When the (110) face of GaFe2Mn (#225) (d_slab = 4.0 Å) is calculated with HSE06 (remark: not the ground state), the calculated bandgap energy is 0.00 eV.
We ran r²SCAN on the (010) face of BiSnCuTe3 (#11) (d_slab = 4.2 Å) and found that its E_surf is 0.19 J m-2.
We ran HSE06 on rutile TiO2 (P42/mnm) and found that its calculated bandgap energy is 3.44 eV. In experiments on TiO2 (P42/mnm), the band gap is 2.98 eV (powder, diffuse reflectance).
When a phosphorus substitutional on sulfur (PS) (site 4 of 4) in SnPb2S2Se (#6) (on 1 of 8 sublattice sites) is calculated with MACE-MPA-0 (machine-learned potential), the ΔE_sub is 1.47 eV.
When the (010) face of Ni3RhSi2 (#26) (d_slab = 20.7 Å) is calculated with HSE06 (remark: doubtful: it includes the strain energy of another functional's geometry), the E_surf is 2.29 J m-2.
When the (110) face of CdBa (#221) (d_slab = 14.7 Å) is calculated with HSE06, the vacuum work function is 2.52 eV.
When YAc3Cs4Te8 (#12) is calculated with PBEsol, the V/N is 42.7 Å³ per atom.
We ran PBEsol on AlRu3IrTa3 (#107) and found that its calculated bandgap energy is 0.00 eV.
When P substituting for S (site 1 of 2) in Cu2CdGeS3Te (Cm) (1 in 12) is calculated with vdW-DF2 (remark: doubtful: it includes the strain energy of another functional's geometry), the ΔE_sub is 1.06 eV.
We ran PBEsol on In2AgPSe2 (#119) and found that its shear modulus (VRH average) is 18.32 GPa, its E_VRH is 49.70 GPa, its C11 is 88.91 GPa, its C12 is 34.09 GPa, its C13 is 49.79 GPa and its C33 is 74.61 GPa.
We ran PBEsol on V2Ag3LiK2O8 (#81) and found that its mh* (harmonic average over directions) is 1.625 mₑ.
When NiCo7 (#225) is calculated with PET-OMat-S (machine-learned potential), the shear modulus (VRH average) is 97.43 GPa, the E_VRH is 245.5 GPa, the C11 is 241.7 GPa, the C12 is 134.7 GPa, the C44 is 145.4 GPa and the Γ-point frequency of the computational cell's topmost phonon branch is 264.4 cm⁻¹.
We ran PBEsol+DMFT on the (10-10) face of VHf2C3 (#164) (d_slab = 10.9 Å) and found that its largest persistent d-electron local moment in the paramagnet is 0.215 μB, its max. d-shell μ_inst is 1.767 μB and its effective mass enhancement is 1.107.
When the (110) surface of Ba2Se3 (I41md) (12.8 Å film) is calculated with HISS+SOC, the ionization potential is 5.43 eV.
We ran r2SCAN+SOC on the (10-10) face of GaZnAu4Sc2 (#166) (d_slab = 4.0 Å) (remark: doubtful: it includes the strain energy of another functional's geometry) and found that its E_surf is 1.19 J m-2.
We ran PBEsol on the (001) surface of TmS (Fm-3m) (5.5 Å film) and found that its E_surf is 0.73 J m-2.
We ran PET-OMat-S (machine-learned potential) on Al5Ni2TaTi2 (#127) (remark: without LO-TO splitting) and found that its top zone-centre optical mode is 447 cm⁻¹.
We ran r²SCAN on the (11-20) face of Cu2NiCo (#187) (d_slab = 7.4 Å) and found that its density of states N(E) averaged over approximately EF ± 0.2 eV is 0.672 states/eV per atom, its spin polarization near the Fermi level is -48.95 % and its largest on-site spin moment is 2.088 μB.
We ran PET-MAD-S 1.6 (machine-learned potential) on the (110) face of FrAt (#221) (d_slab = 6.6 Å) and found that its E_surf is 0.14 J m-2.
We ran HSE06 on the (010) face of Al3BNP3 (#8) (d_slab = 3.5 Å) and found that its average nearest-neighbor distance ⟨dNN⟩ is 1.877 Å, its film thickness (nucleus to nucleus) is 2.895 Å and its min. internuclear distance is 1.441 Å.
We ran BEEF-vdW on a neutral zinc vacancy (VZn) in ZnNiCoGe (#216) (32-site supercell) and found that its density of states N(E) averaged over approximately EF ± 0.4 eV is 0.593 states/eV per atom, its spin polarization near the Fermi level is -14.36 % and its largest on-site spin moment is 0.760 μB.
When a neutral tin vacancy (VSn) in Sn2Ga3NiY3 (#157) (27-site supercell) is calculated with r²SCAN, the mean outward relaxation of the nearest neighbours around the defect is -0.109 Å and the largest host-atom relaxation distance is 0.140 Å.
We ran MACE-MPA-0 (machine-learned potential) on Ga2InAu4 (#166) and found that its V/N is 21.3 Å³ per atom.
When the (100) surface of In2Al3N5 (C2) (3.6 Å film) is calculated with HSE06, the average nearest-neighbor distance ⟨dNN⟩ is 1.913 Å, the film thickness (nucleus to nucleus) is 2.832 Å and the min. internuclear distance is 1.686 Å.
We ran r2SCAN+D4 on a gold substitutional on zinc (AuZn) (site 3 of 5) in Zn7AgBa2 (#115) (on 1 of 28 sublattice sites) and found that its density of states N(E) averaged over approximately EF ± 0.4 eV is 0.572 states/eV per atom.
When Pd8Pt4Zr3Hf (#139) is calculated with r²SCAN, the enthalpy of formation is -0.96 eV/atom.
We ran TM on SrAs2S4 (#1) and found that its V/N is 25.0 Å³ per atom.
When a neutral Ti vacancy (next to 3 C and 3 N) in Ti8C4N3O (R-3m) (32-atom cell, from the pure elements) is calculated with PBEsol, the energy of formation is 6.39 eV.
When Al3Ni2 (#139) is calculated with PBEsol, the density of states N(E) averaged over approximately EF ± 0.4 eV is 0.274 states/eV per atom.
We ran r²SCAN on Zr2Ag3 (I4/mmm) and found that its density of states N(E) averaged over approximately EF ± 0.4 eV is 0.453 states/eV per atom.
When titanite-type CaGe2O5 (#15) is calculated with HSE06, the calculated maximum gap around the Fermi energy is 4.607 eV and the calculated energy separation between the highest filled and lowest empty states is 4.607 eV.
We ran r²SCAN on a neutral antimony-on-sulfur antisite defect (SbS) in SbSBr (#12) (36-atom supercell, referenced to the pure elements) (remark: doubtful: it includes the strain energy of another functional's geometry) and found that its energy of formation is 1.91 eV.